{"compound": "TiNiSi2", "space_group": "Pmn21", "method": "DFT (LDA)", "remark": "doubtful: it includes the strain energy of another functional's geometry", "enthalpy of formation [eV per atom]": -0.64}
{"compound": "Pd2NiSi4", "space_group": "C2/m", "system": "+1.6% uniaxial strain along [100]", "method": "DFT-HSE06", "average volume per atom [Å³/atom]": 14.7}
{"compound": "Zr5NbC2As2", "space_group": "Amm2", "method": "DFT-PBEsol", "enthalpy of formation [eV per atom]": -1.01}
{"compound": "W2IrPt", "space_group": "Pmmm", "method": "MACE-MPA-0 (machine-learned potential)", "lowest Γ-point phonon frequency excluding acoustic modes (imaginary reported as negative) [cm⁻¹]": 97.72}
{"compound": "Co2CuAl3", "space_group": "P3m1", "method": "EAM (force field)", "Hill-averaged shear modulus GH [GPa]": 34.47, "E_Hill [GPa]": 90.50, "C11 [GPa]": 138.5, "C12 [GPa]": 62.45, "C13 [GPa]": 51.34, "C33 [GPa]": 121.4}
{"compound": "ordered Cu2Cd0.5Hg0.5I4", "space_group": "Amm2", "method": "r2SCAN+D3(BJ)", "hole effective mass mh* harmonically averaged over directions [m_0]": 0.643}
{"compound": "Sc4AgNi2Zn", "space_group": "R-3m", "method": "DFT-HSE06", "theoretical bandgap [eV]": 0.00}
{"compound": "ordered Hf0.5Zr0.25Ti0.25O2", "space_group": "Pmm2", "method": "DFT-r2SCAN", "hole effective mass mh* harmonically averaged over directions [m_0]": 2.774}
{"compound": "Ca3CuN2O", "space_group": "P4/mmm", "system": "+3% uniaxial strain along [001]", "method": "DFT-r2SCAN", "unit-cell parameter a [Å]": 3.469, "unit-cell edge length c [Å]": 8.786, "theoretical density [g/cm^3]": 3.578, "average nearest-neighbor distance [Å]": 2.159, "minimum first-shell distance around Ca [Å]": 2.405, "maximum distance from Ca to its first-shell neighbors [Å]": 2.578}
{"compound": "SrCaFeGeO6", "space_group": "P4_2/mmc", "method": "DFT-r2SCAN", "magnetic moment per atom [μB/atom]": 0.40}
{"compound": "TiPt2Se5Te", "space_group": "P3m1", "method": "DFT (LDA)", "remark": "doubtful: it includes the strain energy of another functional's geometry", "enthalpy of formation [eV per atom]": -0.52}
{"compound": "Cu3ZnAl2", "space_group": "Imma", "method": "DFT-r2SCAN", "unit-cell parameter a [Å]": 4.132, "lattice constant b [Å]": 5.952, "unit-cell edge length c [Å]": 12.40, "theoretical density [g/cm^3]": 6.750, "average nearest-neighbor distance [Å]": 2.539}
{"compound": "C26H16O2", "space_group": "P21/c", "system": "at 1 GPa", "method": "rVV10", "average volume per atom [Å³/atom]": 9.0, "lab value": "C26H16O2 (P21/c) at ambient pressure: volume = 10.26 Å³/atom (296 K, diffraction)"}
{"compound": "ordered NaTa0.25Nb0.75N2", "space_group": "P-4", "method": "SevenNet-l3i5 (machine-learned potential)", "remark": "without LO-TO splitting", "ω_max(Γ) [cm⁻¹]": 886}
{"compound": "ZrTaCoNi3", "space_group": "R3m", "method": "DFT-PBEsol", "average volume per atom [Å³/atom]": 12.9}
{"compound": "MnBr3", "space_group": "R-3", "system": "spins ferromagnetic", "method": "DFT-HSE06", "magnetic moment per atom [μB/atom]": 1.00}
{"compound": "Cs2PtF6", "space_group": "P-3m1", "method": "SCAN", "theoretical lowest direct band-gap energy E_dir [eV]": 3.359}
{"compound": "InGa2TeSe2", "system": "sheet, +3% uniaxial strain in its plane, at right angles to a shortest lattice vector", "method": "DFT (LDA)", "remark": "doubtful", "electron affinity (EA) [eV]": 4.25}
{"compound": "ordered Mg0.8Zn0.2S0.2Se0.8", "space_group": "P1", "method": "DFT-r2SCAN", "hole effective mass mh* harmonically averaged over directions [m_0]": 0.551}
{"compound": "ordered AuCd0.5Zn0.5", "space_group": "P4/mmm", "system": "started as P4/mmm", "method": "DFT-PBEsol", "density of states within about 0.2 eV of the Fermi energy [states/eV per atom]": 0.233, "⟨vF⟩ [10⁵ m/s]": 13.10}
{"compound": "Ti4PtCu3", "space_group": "Pmm2", "method": "DFT-r2SCAN", "enthalpy of formation [eV per atom]": -0.35}
{"compound": "Pt2Ni3", "space_group": "I4/mmm", "method": "DFT-PBEsol", "magnetic moment per atom [μB/atom]": 0.51}
{"compound": "Zr4As3O", "space_group": "Cmmm", "method": "DFT-r2SCAN", "enthalpy of formation [eV per atom]": -1.43}
{"compound": "Ba2Co3O5", "space_group": "Immm", "method": "OFR2", "magnetic moment per atom [μB/atom]": 0.72}
{"compound": "FeSn2", "space_group": "I4/mcm", "system": "-0.8% biaxial strain in the (001) plane", "method": "r2SCAN+rVV10", "density of states within about 0.2 eV of the Fermi energy [states/eV per atom]": 0.431, "spin polarization near EF [%]": -1.36, "maximum local spin moment [μB]": 2.289, "lab value": "unstrained FeSn2 (I4/mcm): ordered moment = 1.7 μB (for Fe, at 5 K)"}
{"compound": "AgCdInSe3", "space_group": "Cc", "method": "DFT-r2SCAN", "enthalpy of formation [eV per atom]": -0.59}
{"compound": "C18H4Cl4As4S4", "space_group": "P-1", "system": "at 2 GPa", "method": "r2SCAN+D3(BJ)", "remark": "without LO-TO splitting", "ω_max(Γ) [cm⁻¹]": 3205}
{"compound": "La2Cr2CSi2", "space_group": "I4/mmm", "system": "at 4 GPa", "method": "vdW-DF3-opt2", "average volume per atom [Å³/atom]": 17.1}
{"compound": "CdGaSiN3", "space_group": "Cc", "system": "on the lattice of ZnGaSiN3", "method": "DD-r2SCANH", "theoretical lowest direct band-gap energy E_dir [eV]": 4.667, "median of the optical transition energies [eV]": 10.72}
{"compound": "C11b Cr2Al", "system": "+1% uniaxial strain along [100]", "method": "PET-MAD-S 1.6 (machine-learned potential)", "elastic strain energy [meV per atom]": 0.852, "axial stress under uniaxial loading (tensile positive) [GPa]": 2.262}
{"compound": "C3H6N8O", "space_group": "P2_1/c", "method": "r2SCANh", "theoretical lowest direct band-gap energy E_dir [eV]": 4.202}
{"compound": "ScNbO4", "space_group": "Cmmm", "method": "SevenNet-l3i5 (machine-learned potential)", "remark": "without LO-TO splitting", "ω_max(Γ) [cm⁻¹]": 769}